DFT results

At the PBE+D3(BJ) level, PtSSe3Sn (P3m1) shows a density of 7.366 g/cm3, an average nearest-neighbor distance of 2.587 angstrom, a cell length a of 3.751 angstrom, a lattice parameter c of 10.78 angstrom and an average of the 6 shortest interatomic distances from the Pt site of 2.480 angstrom.

According to DFT-PBEsol, Ba2LuTaO6 (Fm-3m) has a density of 8.284 g/cm3, an average nearest-neighbor distance of 2.204 angstrom, a cell length a of 8.352 angstrom and an average of the 6 shortest interatomic distances from the Lu site of 2.184 angstrom. In the lab, it shows a = 8.376 Å (diffraction).

According to DFT-PBEsol, HgMg2SeTe2 (Imm2) has a density of 5.125 g/cm3, an average nearest-neighbor distance of 2.703 angstrom, a cell length a of 4.489 angstrom, a b-axis lattice constant of 4.500 angstrom, a lattice parameter c of 18.71 angstrom and an average of the 4 shortest interatomic distances from the Mg site of 2.732 angstrom.

According to DFT (r2SCAN), Li2O6WZr (R3) has a density of 5.953 g/cm3, an average nearest-neighbor distance of 1.950 angstrom, a cell length a of 5.169 angstrom, a lattice parameter c of 13.92 angstrom and an average of the 6 shortest interatomic distances from the W site of 1.931 angstrom.

At the DFT (LDA) level, Fe3Rh (R-3m) shows a density of 9.638 g/cm3, an average nearest-neighbor distance of 2.460 angstrom, a cell length a of 8.012 angstrom, a lattice parameter c of 2.515 angstrom and an average of the 8 shortest interatomic distances from the Rh site of 2.474 angstrom.

At the DFT-PBE level, Co4LuNi (P-6m2) shows a density of 9.699 g/cm3, an average nearest-neighbor distance of 2.481 angstrom, a cell length a of 4.840 angstrom, a lattice parameter c of 3.962 angstrom and an average of the 18 shortest interatomic distances from the Lu site of 3.016 angstrom.

At the DFT-PBE level, AgCuGaInO4 (P3m1) shows a density of 6.529 g/cm3, an average nearest-neighbor distance of 2.012 angstrom, a cell length a of 3.184 angstrom, a lattice parameter c of 12.16 angstrom and an average of the 2 shortest interatomic distances from the Ag site of 2.111 angstrom.

At the PBE+D3(BJ) level, HfMoTe4 (Pmn21) shows a density of 8.444 g/cm3, an average nearest-neighbor distance of 2.772 angstrom, a cell length a of 3.488 angstrom, a b-axis lattice constant of 6.721 angstrom, a lattice parameter c of 13.17 angstrom and an average of the 8 shortest interatomic distances from the Hf site of 2.920 angstrom.